Computed values

Q: What does r2SCAN+rVV10 give for YLiGa (space group C2/m)?
A: The electronic density of states near the Fermi level (within about 0.2 eV) is 0.457 states/eV per atom.

Task: estimate the rev-vdW-DF2 result for Ti3Ta2N4 (space group C2/m) (at 4 GPa).
Answer: electronic density of states near the Fermi level (within about 0.2 eV) 0.425 states/eV per atom

Task: estimate the vdW-DF3-opt2 result for CrRh2 (space group Cm).
Answer: electronic density of states near the Fermi level (within about 0.2 eV) 1.078 states/eV per atom

Task: estimate the r2SCAN+rVV10 result for GaRu₄Y₄ (space group C2/m) (on the lattice of Y4Co4Ga).
Answer: electronic density of states near the Fermi level (within about 0.2 eV) 0.932 states/eV per atom

Task: estimate the WC result for Cu₂PdSi (space group Amm2).
Answer: electronic density of states near the Fermi level (within about 0.2 eV) 0.314 states/eV per atom

Q: What does DFT-PBEsol give for CoRu₇ (space group Fm-3m) (+0.8% biaxial strain in the (001) plane)?
A: The electronic density of states near the Fermi level (within about 0.2 eV) is 1.068 states/eV per atom, the strain energy is 2.894 meV per atom and the average of the two in-plane principal stresses (tension taken as positive) is 4.312 GPa.

Q: What does r2SCAN+rVV10 give for Y2Ni4AlGe3 (space group P-4m2) (+3% uniaxial strain along [100], other dimensions held)?
A: The electronic density of states near the Fermi level (within about 0.2 eV) is 0.588 states/eV per atom.

Task: estimate the hybrid DFT (HSE06) result for TlTiBr₆ (space group R-3) (on the lattice of TiInBr6).
Answer: electronic density of states near the Fermi level (within about 0.2 eV) 0.333 states/eV per atom

Q: What does DFT (r2SCAN) give for Ta2CrOs (space group P4/mmm)?
A: The electronic density of states near the Fermi level (within about 0.2 eV) is 0.321 states/eV per atom, the mean magnitude of the group velocity on the Fermi surface is 3.848 10⁵ m/s, the G_Hill is 122.6 GPa, the Young's modulus E in the Hill approximation is 320.1 GPa, the elastic tensor component C11 is 490.0 GPa and the elastic tensor component C12 is 162.2 GPa.

Q: What does HSE03 give for Pt₆TiY (space group P4/mmm) (+2.25% shear strain between [110] and [001])?
A: The electronic density of states near the Fermi level (within about 0.2 eV) is 0.363 states/eV per atom, the strain energy is 2.835 meV per atom and the shearing stress is 2.541 GPa.

Task: estimate the TM result for NbZrRuN₂ (space group R3m) (-1% uniaxial strain along [0001]).
Answer: electronic density of states near the Fermi level (within about 0.2 eV) 0.567 states/eV per atom

Q: What does r2SCAN+rVV10 give for 1T-titanium diselenide (space group P-3m1)?
A: The electronic density of states near the Fermi level (within about 0.2 eV) is 0.232 states/eV per atom and the mean magnitude of the group velocity on the Fermi surface is 3.287 10⁵ m/s.

Q: What does revTPSS give for Sn₂CuZnO₆ (space group R3)?
A: The electronic density of states near the Fermi level (within about 0.2 eV) is 0.448 states/eV per atom, the spin polarization near EF is -99.90 % and the maximum spin magnetic moment on a single atom is 0.637 μB.

Task: estimate the DFT-PBEsol result for ZnSn₂Cd₂Se₅ (space group R3m) (at 4.5 GPa).
Answer: electronic density of states near the Fermi level (within about 0.2 eV) 0.118 states/eV per atom

Q: What does DFT (LDA) give for chromium nitride (space group P6₃/mmc)?
A: The electronic density of states near the Fermi level (within about 0.2 eV) is 0.700 states/eV per atom.

Task: estimate the HISS+SOC result for PtNiSi₂ (space group Pmn2₁).
Answer: electronic density of states near the Fermi level (within about 0.2 eV) 0.218 states/eV per atom

Q: What does DFT-PBEsol give for GdCoPb5 (space group P4/mmm)?
A: The electronic density of states near the Fermi level (within about 0.2 eV) is 0.703 states/eV per atom, the spin polarization near EF is -23.11 %, the G_Hill is 14.95 GPa, the Young's modulus E in the Hill approximation is 41.43 GPa, the elastic tensor component C11 is 79.00 GPa and the elastic tensor component C12 is 53.36 GPa.

Q: What does DFT (r2SCAN) give for AlIn₂AsSb₂ (space group F222) (+3% uniaxial strain along [001], other dimensions held)?
A: The electronic density of states near the Fermi level (within about 0.2 eV) is 0.395 states/eV per atom, the strain energy is 6.487 meV per atom and the axial stress under uniaxial loading (tensile positive) is 2.653 GPa.

Q: What does DFT-PBEsol give for copper dialuminide (space group I4/mmm)?
A: The electronic density of states near the Fermi level (within about 0.2 eV) is 0.343 states/eV per atom, the mean magnitude of the group velocity on the Fermi surface is 11.50 10⁵ m/s, the G_Hill is 18.75 GPa, the Young's modulus E in the Hill approximation is 53.07 GPa and the ν_VRH is 0.415.
Measurements on CuAl2 (I4/mcm) find a shear modulus of 41.4 GPa (4.2 K, ultrasonic pulse-echo) and a Poisson's ratio of 0.34. Measurements on CuAl2 (theta phase, I4/mcm) find a Young's modulus of 109.9 GPa (4.2 K, pulse-echo-overlap ultrasound).

Task: estimate the DFT (r2SCAN) result for 1T-zirconium ditelluride (+1% uniaxial strain along [11-20]).
Answer: electronic density of states near the Fermi level (within about 0.2 eV) 0.219 states/eV per atom and mean magnitude of the group velocity on the Fermi surface 3.793 10⁵ m/s

Q: What does OFR2 give for ThCr2Si2-type Pd₂BaAs₂?
A: The electronic density of states near the Fermi level (within about 0.2 eV) is 0.451 states/eV per atom.

Q: What does PBEsol+SOC give for Ru₂CeSb₂ (space group I4/mmm)?
A: The electronic density of states near the Fermi level (within about 0.2 eV) is 1.700 states/eV per atom, the maximum spin magnetic moment on a single atom is 0.677 μB and the magnitude of the largest atomic orbital magnetic moment is 0.707 μB.

Task: estimate the MS-PBEl result for LaCu3Al2 (space group P6/mmm) (remark: doubtful).
Answer: electronic density of states near the Fermi level (within about 0.2 eV) 0.465 states/eV per atom

Q: What does optB88-vdW give for germanium antimonide (space group R3m) (on the lattice of SiSb)?
A: The electronic density of states near the Fermi level (within about 0.2 eV) is 0.115 states/eV per atom.

Q: What does optB86b-vdW give for IrRuLaAsP (space group C222)?
A: The electronic density of states near the Fermi level (within about 0.2 eV) is 0.480 states/eV per atom.

Q: What does MS-B86bl give for Ga₂NiMn (space group P4/mmm)?
A: The electronic density of states near the Fermi level (within about 0.2 eV) is 0.365 states/eV per atom, the mean magnitude of the group velocity on the Fermi surface is 4.846 10⁵ m/s, the spin polarization near EF is -20.30 % and the maximum spin magnetic moment on a single atom is 2.503 μB.

Q: What does DFT-PBEsol give for Sc4ZrFe5 (space group P4/mmm)?
A: The electronic density of states near the Fermi level (within about 0.2 eV) is 1.284 states/eV per atom, the spin polarization near EF is -59.70 %, the maximum spin magnetic moment on a single atom is 1.026 μB, the G_Hill is 54.02 GPa, the Young's modulus E in the Hill approximation is 141.8 GPa and the elastic tensor component C11 is 219.9 GPa.

Q: What does DFT (r2SCAN) give for AlCoFe (space group P3m1)?
A: The electronic density of states near the Fermi level (within about 0.2 eV) is 0.755 states/eV per atom, the spin polarization near EF is -37.97 % and the maximum spin magnetic moment on a single atom is 2.725 μB.

Q: What does DFT (r2SCAN) give for ZnMgCaSi₂ (space group I-4m2)?
A: The electronic density of states near the Fermi level (within about 0.2 eV) is 0.255 states/eV per atom, the G_Hill is 38.39 GPa, the Young's modulus E in the Hill approximation is 96.36 GPa, the elastic tensor component C11 is 119.8 GPa, the elastic tensor component C12 is 33.14 GPa and the elastic tensor component C13 is 36.69 GPa.

Task: estimate the DFT (LDA) result for CoRuSc₄ (space group I422) (at 8 GPa).
Answer: electronic density of states near the Fermi level (within about 0.2 eV) 1.049 states/eV per atom

Task: estimate the DFT (LDA) result for CsCl-type rhodium aluminide (+1.5% biaxial strain in the (001) plane, other dimensions held).
Answer: electronic density of states near the Fermi level (within about 0.2 eV) 0.356 states/eV per atom and mean magnitude of the group velocity on the Fermi surface 4.834 10⁵ m/s

Q: What does PBEsol+SOC give for In₄Co (space group Im-3m)?
A: The electronic density of states near the Fermi level (within about 0.2 eV) is 0.805 states/eV per atom, the maximum spin magnetic moment on a single atom is 0.784 μB and the magnitude of the largest atomic orbital magnetic moment is 0.081 μB.